- CuInSe2 [P-4m2]: PET-OMAD-S (machine-learned potential) arithmetic mean of the Voigt and Reuss shear moduli 20.52 GPa, E_VRH 55.28 GPa, C11 97.01 GPa, C12 33.36 GPa, C13 52.03 GPa, C33 74.18 GPa [experiment: CuInSe2 (I-42d): shear modulus 21.81 GPa (polycrystal, 295 K, from pulse-echo speeds of sound); CuInSe2 (chalcopyrite, I-42d): Young's modulus 68.8 GPa (ultrasound)]
- CsKPdO2 [C2/m]: PBEsol arithmetic mean of the Voigt and Reuss shear moduli 19.53 GPa, E_VRH 52.09 GPa, ν_VRH 0.334, longitudinal sound speed in the polycrystalline material 3.690 km s⁻¹, speed of sound (shear waves, polycrystal) 1.845 km s⁻¹
- BaIn2AgZn [I4mm]: SevenNet-l3i5 (machine-learned potential) arithmetic mean of the Voigt and Reuss shear moduli 11.79 GPa, E_VRH 32.09 GPa, C11 51.26 GPa, C12 24.92 GPa, C13 35.45 GPa, C33 59.42 GPa
- PdIr7Si4 [I-42m]: PET-OMat-S (machine-learned potential) arithmetic mean of the Voigt and Reuss shear moduli 55.27 GPa, E_VRH 153.9 GPa, C11 406.2 GPa, C12 153.2 GPa, C13 153.6 GPa, C33 406.4 GPa
- TiY3N4 [Pm]: PET-OMAD-S (machine-learned potential) arithmetic mean of the Voigt and Reuss shear moduli 45.58 GPa, E_VRH 123.2 GPa, ν_VRH 0.351, longitudinal sound speed in the polycrystalline material 6.297 km s⁻¹, speed of sound (shear waves, polycrystal) 3.017 km s⁻¹, Debye temperature ΘD from the average sound velocity 406.3 K
- ZrV2N [P4/nmm]: PET-OMAD-S (machine-learned potential) arithmetic mean of the Voigt and Reuss shear moduli 69.52 GPa, E_VRH 187.0 GPa, C11 345.6 GPa, C12 158.4 GPa, C13 116.4 GPa, C33 340.5 GPa
- Be2Hg2ZnS5 [I-4m2]: MACE-MPA-0 (machine-learned potential) arithmetic mean of the Voigt and Reuss shear moduli 28.93 GPa, E_VRH 75.81 GPa, C11 112.2 GPa, C12 26.73 GPa, C13 55.26 GPa, C33 102.2 GPa
- PbSn3Te4 [Cmmm]: LDA arithmetic mean of the Voigt and Reuss shear moduli 31.52 GPa, E_VRH 77.75 GPa, ν_VRH 0.234, longitudinal sound speed in the polycrystalline material 3.548 km s⁻¹, speed of sound (shear waves, polycrystal) 2.092 km s⁻¹, Debye temperature ΘD from the average sound velocity 219.8 K
- TiMoC [P31m]: PET-OMat-S (machine-learned potential) arithmetic mean of the Voigt and Reuss shear moduli 106.5 GPa, E_VRH 277.3 GPa, C11 371.0 GPa, C12 161.0 GPa, C13 165.7 GPa, C33 376.0 GPa
- NbIrAgAl [F-43m]: HISS arithmetic mean of the Voigt and Reuss shear moduli 30.18 GPa, E_VRH 86.47 GPa, C11 222.5 GPa, C12 209.9 GPa, C44 73.28 GPa, ν_VRH 0.433
- GeSi3O8 [Cmmm]: r2SCAN arithmetic mean of the Voigt and Reuss shear moduli 203.8 GPa, E_VRH 497.2 GPa, ν_VRH 0.220, longitudinal sound speed in the polycrystalline material 10.85 km s⁻¹, speed of sound (shear waves, polycrystal) 6.498 km s⁻¹
- Ta2FeCoPd4 [Cmmm]: PET-OMat-S (machine-learned potential) arithmetic mean of the Voigt and Reuss shear moduli 94.13 GPa, E_VRH 238.1 GPa, ν_VRH 0.265, longitudinal sound speed in the polycrystalline material 4.792 km s⁻¹, speed of sound (shear waves, polycrystal) 2.710 km s⁻¹, Debye temperature ΘD from the average sound velocity 367.0 K
- PbVO2H [P4/mmm]: HSE06 (remark: not the ground state) arithmetic mean of the Voigt and Reuss shear moduli 80.42 GPa, E_VRH 203.3 GPa, C11 308.5 GPa, C12 124.0 GPa, C13 69.69 GPa, C33 198.2 GPa
- Ag5PdSn2 [I4/mmm]: PET-OMAD-S (machine-learned potential) arithmetic mean of the Voigt and Reuss shear moduli 21.16 GPa, E_VRH 59.38 GPa, Γ-point frequency of the computational cell's topmost phonon branch 171.2 cm⁻¹, ν_VRH 0.403, longitudinal sound speed in the polycrystalline material 3.541 km s⁻¹, speed of sound (shear waves, polycrystal) 1.428 km s⁻¹
- Mo3Bi [Pm-3n]: r2SCAN arithmetic mean of the Voigt and Reuss shear moduli 77.76 GPa, E_VRH 207.8 GPa, C11 337.6 GPa, C12 147.8 GPa, C44 68.06 GPa, ν_VRH 0.336
- YIrAl4Si2 [P4/mmm]: PET-OMAD-S (machine-learned potential) arithmetic mean of the Voigt and Reuss shear moduli 46.58 GPa, E_VRH 121.8 GPa, C11 163.1 GPa, C12 73.32 GPa, C13 77.71 GPa, C33 162.4 GPa
- LiLa2AuO2Se2 [P-4m2]: vdW-DF-C09 arithmetic mean of the Voigt and Reuss shear moduli 29.54 GPa, E_VRH 78.35 GPa, C11 147.3 GPa, C12 56.92 GPa, C13 53.09 GPa
- AgCuGa2Se4 [I-42m]: PET-OMAD-S (machine-learned potential) arithmetic mean of the Voigt and Reuss shear moduli 22.23 GPa, E_VRH 59.56 GPa, C11 78.64 GPa, C12 53.13 GPa, C13 52.39 GPa, C33 83.70 GPa
- KCuC2 [P4/mmm]: MACE-MPA-0 (machine-learned potential) arithmetic mean of the Voigt and Reuss shear moduli 17.58 GPa, E_VRH 45.93 GPa, C11 41.80 GPa, C12 21.40 GPa, C13 1.94 GPa, C33 314.6 GPa
- Ba2PdO4 [Cmmm]: PBEsol arithmetic mean of the Voigt and Reuss shear moduli 34.86 GPa, E_VRH 92.18 GPa, ν_VRH 0.322, longitudinal sound speed in the polycrystalline material 4.883 km s⁻¹, speed of sound (shear waves, polycrystal) 2.502 km s⁻¹, Debye temperature ΘD from the average sound velocity 312.9 K
- Ga2Al2Te5Se [Cm]: MACE-MPA-0+D3(BJ) (machine-learned potential) arithmetic mean of the Voigt and Reuss shear moduli 16.53 GPa, E_VRH 42.42 GPa, Γ-point frequency of the computational cell's topmost phonon branch 262.6 cm⁻¹, enthalpy of mixing ΔH_mix from the Cmc21 end members GaAlSe3 and GaAlTe3 8.997 meV per atom, ν_VRH 0.283
- Ti2MoSi6 [C222]: PET-OMAD-S (machine-learned potential) arithmetic mean of the Voigt and Reuss shear moduli 111.8 GPa, E_VRH 270.6 GPa, ν_VRH 0.210, longitudinal sound speed in the polycrystalline material 7.886 km s⁻¹, speed of sound (shear waves, polycrystal) 4.777 km s⁻¹, Debye temperature ΘD from the average sound velocity 659.0 K
- LiBa2AgAs2 [P-6m2]: PET-OMAD-S+D3(BJ) (machine-learned potential) arithmetic mean of the Voigt and Reuss shear moduli 31.73 GPa, E_VRH 77.39 GPa, C11 101.4 GPa, C12 26.40 GPa, C13 28.85 GPa, C33 56.70 GPa
- CdSe [P42/mnm]: PBEsol arithmetic mean of the Voigt and Reuss shear moduli 7.67 GPa, E_VRH 21.82 GPa, C11 48.51 GPa, C12 45.70 GPa, C13 41.68 GPa [experiment: CdSe (P63mc): shear modulus 15.3 GPa, Young's modulus 50 GPa]
- SrWF6 [P312]: PET-OMat-S (machine-learned potential) arithmetic mean of the Voigt and Reuss shear moduli 10.59 GPa, E_VRH 28.03 GPa, C11 29.25 GPa, C12 19.36 GPa, C13 27.38 GPa, C33 55.67 GPa
- B4PAsSb2 [I-42m]: SevenNet-l3i5 (machine-learned potential) arithmetic mean of the Voigt and Reuss shear moduli 75.06 GPa, E_VRH 190.6 GPa, C11 210.2 GPa, C12 98.66 GPa, C13 102.2 GPa, C33 215.1 GPa
- Hf2Ti3N4 [P-3m1]: SevenNet-0 (machine-learned potential) arithmetic mean of the Voigt and Reuss shear moduli 80.98 GPa, E_VRH 212.8 GPa, C11 321.6 GPa, C12 127.0 GPa, C13 132.6 GPa, C33 286.7 GPa
- NaCaP [F-43m]: PET-OMat-S+D3(BJ) (machine-learned potential) arithmetic mean of the Voigt and Reuss shear moduli 24.76 GPa, E_VRH 61.94 GPa, C11 80.38 GPa, C12 21.98 GPa, C44 22.17 GPa, ν_VRH 0.251
- ScRh2PtB [P4/mmm]: PET-OMat-S (machine-learned potential) arithmetic mean of the Voigt and Reuss shear moduli 77.47 GPa, E_VRH 205.2 GPa, C11 333.2 GPa, C12 127.5 GPa, C13 114.7 GPa, C33 377.4 GPa
- Hf2TaNbN4 [P3m1]: MACE-MPA-0 (machine-learned potential) arithmetic mean of the Voigt and Reuss shear moduli 166.9 GPa, E_VRH 425.1 GPa, C11 568.2 GPa, C12 206.1 GPa, C13 196.3 GPa, C33 488.4 GPa
- BeZnTeS [Cm]: PET-OMAD-S (machine-learned potential) arithmetic mean of the Voigt and Reuss shear moduli 36.78 GPa, E_VRH 92.85 GPa, Γ-point frequency of the computational cell's topmost phonon branch 538.5 cm⁻¹, enthalpy of mixing ΔH_mix from the Cm end members BeZnS2 and BeZnTe2 56.40 meV per atom, ν_VRH 0.262, longitudinal sound speed in the polycrystalline material 4.889 km s⁻¹
- NiIn2 [Fm-3m]: PET-OMAD-S (machine-learned potential) arithmetic mean of the Voigt and Reuss shear moduli 38.62 GPa, E_VRH 100.8 GPa, C11 145.8 GPa, C12 56.75 GPa, C44 35.11 GPa, Γ-point frequency of the computational cell's topmost phonon branch 201.3 cm⁻¹